{"formula": "Sc2Se2Te", "sg": "R3m", "case": "freestanding sheet, thickness 1 layer", "xc": "LDA", "calculated energy gap [eV]": 0.5}
{"formula": "In2Te5", "sg": "I4/m", "xc": "PET-OMat-S (machine-learned potential)", "volume [Å³ per atom]": 37, "experiment": "In2Te5 (C2/c): volume 35.19 Å³/atom (diffraction)"}
{"formula": "C54-TiSi2", "xc": "PET-OMat-S (machine-learned potential)", "volume [Å³ per atom]": 14, "experiment": "volume 14.14 Å³/atom (diffraction)"}
{"formula": "MgGeO3", "sg": "C2/m", "xc": "PBE+D3(BJ)", "calculated max. energy gap near EF [eV]": 2.697, "calculated electronic gap between occupied and empty levels [eV]": 2.697, "experiment": "MgGeO3 (Pbca): optical gap 5.68 eV (polycrystal, 295 K, diffuse reflectance)"}
{"formula": "ZnSiN2", "sg": "R3m", "xc": "PBEsol", "remark": "without LO-TO splitting", "maximum zone-center phonon frequency (no LO-TO splitting) [cm⁻¹]": 999}
{"formula": "InGaAlAs3", "sg": "P3m1", "case": "neutral As vacancy (next to 1 Al and 3 Ga), 24-atom cell, from the pure elements", "xc": "PBE+D3(BJ)", "remark": "doubtful", "ΔEf [eV]": 3.0}
{"formula": "Ca3GeS", "sg": "Imma", "xc": "MACE-MPA-0 (machine-learned potential)", "K0 [GPa]": 32}
{"formula": "InAlGaN3", "sg": "Cm", "xc": "PBEsol+D3(BJ)", "remark": "doubtful", "hole effective mass mh* harmonically averaged over directions [m₀]": 0.470}